Computed values

* SrTiB₄ (space group P6/mmm): SOGGA electronic DOS in a window of about ±0.2 eV centered on the Fermi energy 0.331 states/eV per atom
* Ca2GeSb2 (space group Cmc21): PBEsol+D3(BJ) (remark: doubtful: it includes the strain energy of another functional's geometry) ΔHf -0.7 eV atom⁻¹
* Hg₄S₂SeTe (space group I4̄2m): SCAN (remark: doubtful: it includes the strain energy of another functional's geometry) ΔHf -0.2 eV atom⁻¹
* TiV₅C₄ (space group P4/m): DFT (r2SCAN) electronic DOS in a window of about ±0.2 eV centered on the Fermi energy 0.506 states/eV per atom
* wurtzite GaAs, +3% biaxial strain in the (11-20) plane: GFN1-xTB (tight binding) volume per atom 25 Å³/atom; vs measured: unstrained GaAs (F-43m): volume 22.59 Å³/atom (diffraction)
* Y2Pt6Al (space group C2/m): SG4 ΔHf -1.0 eV atom⁻¹
* Pt₂NiAl₃ (space group P4̄m2), at 4 GPa: PET-OMat-S (machine-learned potential) volume per atom 16 Å³/atom
* CClN (space group I4mm), at 4 GPa: HSE06+D3 calculated electronic band gap 6.0 eV
* PtTl₂F₆ (space group P3̄m1), +3% uniaxial strain along [1-100], other dimensions held: hybrid DFT (HSE06) calculated electronic band gap 3.9 eV
* ZrW₃S₅Te₃ (space group P3m1): r2SCAN+D3(BJ) density ρ 7.738 g cm⁻³, mean nearest-neighbour distance 2.534 Å, cell length a 3.346 Å, c-axis length 26.24 Å, average of the 6 shortest interatomic distances from the W site 2.529 Å
* NbMo₃Se₇Te (space group P3m1), -2% biaxial strain in the (0001) plane: rev-vdW-DF2 electronic DOS in a window of about ±0.4 eV centered on the Fermi energy 0.353 states/eV per atom, strain energy per atom 11.25 meV atom⁻¹, average in-plane stress (σxx + σyy)/2 (tensile > 0) -4.190 GPa
* Nb₂Re₂S₇Te (space group Pm), +1% uniaxial strain along [010]: HSE06+D3 cell length a 5.515 Å, b 3.235 Å, c-axis length 12.87 Å, density ρ 6.582 g cm⁻³, mean nearest-neighbour distance 2.407 Å, shortest Re nearest-neighbour distance 2.370 Å